Simulation summary

| Compound | Symmetry | Case | measured | Functional | Theoretical band gap [eV] |
|---|---|---|---|---|---|
| Al$_2$PbBr$_6$ | R3 | constrained to the Ga$_2$PbBr$_6$ lattice | - | rSCAN | 2.7 |
| ordered AgIn$_{0.5}$Ga$_{0.5}$F$_3$ | C2/m | constrained to the Ag$_2$AuGaF$_6$ lattice | - | B1WC | 1.5 |
| trilead tetraoxide (Pb$_3$O$_4$) | Pbam | uniaxial strain ∥ [010]: +1.5% | unstrained Pb3O4 (P42/mbc): band gap 2.1 eV (diffuse reflectance spectroscopy) | hybrid DFT (HSE06) | 1.9 |
| RbK4AuP2 | R-3m, #166 | - | - | r²SCAN+D3(BJ) | 1.5 |
| TiNbCo$_{10}$ | C2/m | - | - | PBEsol+DMFT | 0.0 |
| rutile SnO2 | P42/mnm | - | band gap 3.6 eV (bulk) | hybrid DFT (HSE06) | 2.9 |
| GaAl2As3 | P3m1 | +1.6% biaxial strain in the (11-20) plane | - | DFT (PBEsol) | 0.8 |
| Hg$_3$STe$_2$ | C2 | - | - | DFT (PBEsol) | 0.5 |
| MgCuZn$_2$Se$_4$ | I-42m | - | - | DFT-LDA | 0.0 |
| YCu$_3$P | I4mm | - | - | HSEsol+SOC | 0.0 |
| ordered TlAuSe$_{0.5}$Te$_{0.25}$S$_{0.25}$ | Imm2 | - | - | HISS | 1.0 |
| ordered Ba$_{0.75}$Ca$_{0.25}$S | P4/mmm | - | - | DFT (PBEsol) | 1.9 |
| LaRh2Si2N | I4/mmm | +1.5% biaxial strain in the (100) plane | - | HISS | 0.0 |
| Mg2Al3GaO8 | Cm | - | - | hybrid DFT (HSE06) | 6.3 |
| SnBr$_2$I$_2$ | C2/c | external pressure of 3 GPa | - | HSE06+D3(BJ) | 2.6 |
| germanium monophosphide (GeP) | P-3m1 | - | GeP (C2/m): band gap 0.9 eV | rev-vdW-DF2 | 0.0 |
| SrMgAsH | P3m1 | - | - | GW (G0W0@HSE06) | 2.8 |
| Te4As3PI4 | P3m1 | +2.4% uniaxial strain along [1-100], other dimensions held | - | rVV10 | 0.8 |
| ZrSnSe$_2$Te$_2$ | P3m1 | constrained to the ZrTiSe$_2$Te$_2$ lattice | - | hybrid DFT (HSE06) | 0.0 |
| TiPdRhGa | I-4m2 | - | - | hybrid DFT (HSE06) | 0.0 |
| Li2H6S3O | Cm | - | - | HSE06+D3 | 4.8 |
| Ta2ZrN3 | Ima2 | - | - | hybrid DFT (HSE06) | 0.0 |
| NbNi$_2$ | Fd-3m | - | - | hybrid DFT (HSE06) | 0.0 |
| Ni$_3$S | Cmcm | - | - | BEEF-vdW | 0.0 |